{"compound": "CO2", "space_group": "P4_2/mnm", "system": "P = 4 GPa", "method": "rVV10", "remark": "without LO-TO splitting", "top zone-centre optical mode [1/cm]": 2284, "experiment": "CO2 (alpha-CO2 (cubic), Pa-3): highest zone-centre phonon = 2344 cm⁻¹ (film, 65 K, infrared transmission spectroscopy)"}